Computed values

| crystal | space group | system | functional | remark | result | measured |
|---|---|---|---|---|---|---|
| Na3YBr6(010) slab | P21/c | outermost layer a half-occupied layer of Br, subsurface a half-occupied layer of Br, Na, Br, NaY, Br, Na, 2 Br, 2 Br and Na, from the bulk band edges | HSE06 | - | ionization potential (IP) 7.84 eV | - |
| 4H-SiC | P63mc | Cr incorporated on the C sublattice (Cr_C), Wyckoff position 2a (0, 0, 0.19) | r2SCAN with HSE06 band edges | further charges may be stable | transition level ε(+3/+2) measured from the VBM 0.30 eV; transition level ε(+3/+2) measured down from the CBM 2.84 eV; transition level ε(+2/+1) measured from the VBM 0.72 eV; transition level ε(+2/+1) measured down from the CBM 2.42 eV; transition level ε(+1/0) measured from the VBM 2.14 eV; transition level ε(+1/0) measured down from the CBM 1.00 eV | SiC (4H, P63mc): defect level below the conduction band 0.15 eV (for Cr, donor), defect level below the conduction band 0.74 eV (for Cr, donor) |
| ScHfN2 | R-3m | - | r2SCAN | - | nearest-neighbour bond length d(Hf–N) 2.24 Å; nearest-neighbour bond length d(Sc–N) 2.27 Å | - |
| SrMgGe | Pnma | As incorporated on the Ge sublattice (As_Ge), under the most favorable growth conditions for the defect | r2SCAN with HSE06 band edges | further charges may be stable | ΔHf (EF = E_VBM + Eg/2) 0.30 eV | - |
| CuZn2AlS4 | I-42m | Zn vacancy (V_Zn), under the most favorable growth conditions for the defect | r2SCAN with HSE06 band edges | further charges may be stable | defect formation energy of the 0 charge state for EF at the valence band edge 2.00 eV; defect formation energy of the -1 charge state for EF at the valence band edge 2.11 eV; defect formation energy of the -2 charge state for EF at the valence band edge 3.46 eV | - |
| SrCoGa | P4/nmm | - | r2SCAN+rVV10 | - | nearest-neighbour bond length d(Co–Ga) 2.46 Å; nearest-neighbour bond length d(Sr–Co) 3.13 Å | - |
| Sb2Se3 | C2/m | (201) surface, ending in Se over Se, Sb, Sb and Se, from the bulk band edges | r2SCAN+rVV10 | - | ionization potential (IP) 5.37 eV | Sb2Se3 (orthorhombic, Pbnm setting, Pnma): ionisation energy 5.13 eV ((100) face, XPS valence band edge and secondary electron cut-off) |
| C15 YIr2 | - | neutral Y vacancy (V_Y), at the Y-rich extreme | r2SCAN | - | energy of formation with atoms fixed at their unrelaxed positions 4.38 eV; change in total magnetic moment 0.0 μ_B | - |
| CsHoCdTe3 | Cmcm | Te vacancy (V_Te), crystallographic site 8f, atomic coordinates (0, 0.38, 0.54) | r2SCAN+rVV10 with HSE06 band edges | further charges may be stable | full width at half maximum of the emission band at 300 K for electron capture at charge +1 0.43 eV | - |
| Sr2Zn2O2SeS | P3m1 | N on S's site | r2SCAN with HSE06 band edges | further charges may be stable | E_ZPL (electron capture, initial charge 0) 2.08 eV; reorganization energy for electron capture by the q = 0 defect 0.86 eV; mean phonon energy of the q → q − 1 electron-capture transition with q = 0 35 meV; lower-bound Huang-Rhys factor for capture of an electron by the defect with charge 0 24.4; configuration-coordinate crossing-point barrier for electron capture by the 0 charge state 0.44 eV; photoluminescence peak energy for radiative recombination of a conduction-band electron with the defect in charge state 0 1.23 eV | - |
| ordered In0.75Ga0.25P | P-43m | neutral Ga vacancy (V_Ga), at the Ga-rich extreme | r2SCAN | - | energy of formation with atoms fixed at their unrelaxed positions 5.00 eV | - |
| monoclinic ZrO2 | - | Al incorporated on the Zr sublattice (Al_Zr) | HSE06 | the host may rearrange around Al_Zr(+1) | transition level ε(+1/0) measured from the VBM 0.54 eV; transition level ε(+1/0) measured down from the CBM 4.67 eV | - |
| Ca4Ir0.5Pd0.5O6 | R-3c | random-alloy phase | r2SCAN | - | average Ir–O bond length 2.03 Å; average Pd–O bond length 2.02 Å | - |
| alpha-NbO2 | I41/a | - | r2SCAN | - | energy above the convex hull 0.0 meV atom⁻¹; cohesive energy 6.83 eV per atom; theoretical density 5.88 g/cm^3 | cohesive energy 6.9272 eV per atom (tetragonal, 0 K), density 5.9 g/cm³ (X-ray) |
| WC-type ZrSe(10-10) slab | - | outermost layer Zr, subsurface Se | r2SCAN | - | work function 4.23 eV | - |
| Hf0.762Ti0.238Te2 | P-3m1 | random-alloy phase | r2SCAN+rVV10 | - | mixing enthalpy ΔH_mix 8.1 meV atom⁻¹; regular-solution interaction parameter 0.133 eV per shared site; theoretical density 7.42 g/cm^3; volume in excess of the Vegard's law prediction 0.2 % | - |